compound & space group & case & theory & computed lowest direct bandgap [eV] & experiment \\
\hline
Hg$_{4}$Pb$_{2}$S$_{3}$Se$_{3}$ & P1 & - & GW (G₀W₀@HSE06) & 2.324 & - \\
α-quartz silicon(IV) oxide & P3$_{2}$21 & pressurized to 3 GPa & M06-SX & 8.818 & SiO2 (P42/mnm) at ambient pressure: optical gap = 8.75 eV (single crystal, 290 K, optical absorption threshold) \\